DFT results

Cr2TiO8 in C2/m was studied in HSE, where its calculated band gap equals 2.74 eV.
FeCo6Al3 in P21/m was studied in r²SCAN, where its largest site-resolved magnetic moment equals 3.03 Bohr magnetons, its saturation magnetization equals 1.12 T, its modulus of the electron spin polarization P(EF) equals 81 % and its energy of the lowest non-ferromagnetic order relative to the ferromagnetic state equals 30 meV per magnetic atom.
Y2Pt4AlSi3 in P-4m2 was studied in r²SCAN, where its modulus of elasticity in shear equals 38 GPa and its Young's modulus (Y) equals 107 GPa.
Ca5Ru19P12 in P-62m was studied in r²SCAN, where its V/N equals 14.8 Å³/atom.
Within r²SCAN, La2AgP2O in C2/m is found to have a V/N of 21.2 Å³/atom.
Within r²SCAN+rVV10, AgInTeS in I212121 is found to have a calculated band gap of 0.72 eV.
In5Bi3 in I4/mcm was studied in LDA, where its V/N equals 27.0 Å³/atom.
Within HSE, Ba2(O2)F2 in Cmce is found to have a heat of formation of -2.79 eV/atom.
Within r²SCAN+U with independent particles and HSE06's gap, at 589 nm, kanonaite (MnAlSiO5) (gap: HSE06, wavelength: 589, thickness: 500) is found to have a real part of the refractive index at 589 nm (provided the direct gap exceeds the photon energy) of 1.77 and a birefringence at 589 nm (if below the direct band gap) of 0.128.
BaIr2O6 in R3 was studied in r²SCAN, where its V/N equals 15.5 Å³/atom.
Sr2F5 in Ibam was studied in r²SCAN, where its density ρ equals 4.58 g/cm^3, its energy above the convex hull of competing phases equals 32 meV per atom, its cohesive energy per atom equals 4.75 eV/atom and its density of states at the Fermi energy equals 0.10 per eV per atom.
When Cu3Nb2O8 (P-1) is measured, the ordered moment is 0.69 μB (triclinic, polar helicoidal magnetic phase, powder, for Cu, 1.6 K). Cu3Nb2O8 in P-1 was studied in HSE, where its largest site-resolved magnetic moment equals 0.75 Bohr magnetons, its saturation magnetization equals 0.00 T and its energy of the lowest non-ferromagnetic order relative to the ferromagnetic state equals -4 meV per magnetic atom.